DFT results

According to DFT (PBEsol), CaCu2AsSb (space group P3m1) has a volume per atom of 20.6 Å^3/atom.
At the HISS level, Y3FeGa5 (space group P-62m) (remark: doubtful) shows a volume per atom of 19.8 Å^3/atom.
At the r2SCAN meta-GGA level, Ni4SnSi3 (space group Cmm2) shows a volume per atom of 12.7 Å^3/atom.
According to SevenNet-0 (machine-learned potential), Pb6SiO8 (space group F-43m) has a volume per atom of 20.6 Å^3/atom.
According to PET-OMAD-S (machine-learned potential), Ge3SeTe2 (space group P-3m1) has a volume per atom of 24.2 Å^3/atom.
At the revTPSS level, BeSiSb2 (space group Amm2) shows a volume per atom of 24.5 Å^3/atom.
At the rVV10 level, CO2 (space group Pbcn) (remark: doubtful: two programs disagree under rVV10) shows a volume per atom of 14.2 Å^3/atom. As measured, CO2 (Pa-3) has a volume of 14.82 Å³/atom (150 K, diffraction).
At the r2SCAN meta-GGA level, EuGe2-type BaSi2 shows a volume per atom of 25.5 Å^3/atom. Experimentally, BaSi2 (P-3m1) has a volume of 25.20 Å³/atom (diffraction).
At the r2SCAN meta-GGA level, Au2In2Sn (space group P-3m1) shows a volume per atom of 23.9 Å^3/atom.
According to DFT-LDA, MgCu2-type LaAl2 has a volume per atom of 21.3 Å^3/atom.
According to DFT (PBEsol), YSiGe (space group P6/mmm) has a volume per atom of 19.8 Å^3/atom.
At the rev-vdW-DF2 level, IrRuO3 (space group Pm-3m) (remark: doubtful) shows a volume per atom of 11.3 Å^3/atom.
According to SevenNet-0 (machine-learned potential), PuGa (space group I4/mmm) (remark: doubtful) has a volume per atom of 22.7 Å^3/atom.
According to r2SCAN+rVV10, C6H16I2N2Pd (space group C2/c) (pressurized to 3 GPa) has a volume per atom of 9.3 Å^3/atom. Measurements on C6H16I2N2Pd (C2/c) at ambient pressure find a volume of 10.84 Å³/atom (100 K, diffraction).
According to vdW-DF3-opt2, Cd3AsCl3 (space group Pm) has a volume per atom of 29.6 Å^3/atom. In the lab, Cd3AsCl3 (Pnma) shows a volume of 26.93 Å³/atom (diffraction).
According to rVV10, Ta2ReS4Se2 (space group P3m1) has a volume per atom of 20.8 Å^3/atom.
At the MS0 level, Pd3Te8 (space group R-3) (at 8 GPa) shows a volume per atom of 22.3 Å^3/atom.
According to DFT (PBEsol), BeHgCuS3 (space group Imm2) has a volume per atom of 18.2 Å^3/atom.
At the DFT (PBEsol) level, Ag2InAsS4 (space group Fmm2) shows a volume per atom of 22.4 Å^3/atom.
At the SevenNet-l3i5 (machine-learned potential) level, TiMoCo6 (space group P-6m2) (-3% isotropic strain within the (0001) plane) shows a volume per atom of 11.1 Å^3/atom.
According to r2SCAN+D3(BJ), NbSn4S8Se2 (space group C2/m) has a volume per atom of 23.2 Å^3/atom.
At the CHGNet 0.3.0 (machine-learned potential) level, C40 VSi2 (space group P6222) (+0.5% isotropic strain within the (11-20) plane) shows a volume per atom of 12.8 Å^3/atom. In the lab, unstrained VSi2 (P6422) shows a volume of 12.82 Å³/atom (diffraction).
According to SG4, Ni3AgCu4In4 (space group P3m1) has a volume per atom of 14.6 Å^3/atom.
According to N12, Zr3NbMg2C2 (space group P3m1) has a volume per atom of 17.6 Å^3/atom.
At the r2SCAN meta-GGA level, HgAsSb (space group P3m1) (remark: doubtful: it relaxed to a cell whose proportions differ from the given one's by over 8%) shows a volume per atom of 27.2 Å^3/atom.
According to HSE06 hybrid DFT, Lu5FeAg4 (space group P4/mmm) (remark: doubtful) has a volume per atom of 22.6 Å^3/atom.
At the HSEsol level, TiVIr6 (space group P-6m2) (pressurized to 5 GPa) shows a volume per atom of 13.4 Å^3/atom.
According to PET-OMat-S (machine-learned potential), Ti3RuZn2 (space group I4/mmm) (I4/mmm configuration, 67% heteroatomic pairs) has a volume per atom of 15.3 Å^3/atom.
At the HSE06+D3 level, C6Cl2N2S4 (space group P21/c) shows a volume per atom of 17.9 Å^3/atom. As measured, it has a volume of 16.90 Å³/atom (293 K, diffraction).
At the DFT (PBEsol) level, TiSiO4 (space group Pmmm) (-1% biaxial strain in the (001) plane) shows a volume per atom of 9.0 Å^3/atom.
At the PET-MAD-S 1.6 (machine-learned potential) level, CdMoIr2 (space group P4/mmm) shows a volume per atom of 15.6 Å^3/atom.
At the rMS-RPBEl level, WMoPt2 (space group P4/mmm) shows a volume per atom of 15.1 Å^3/atom.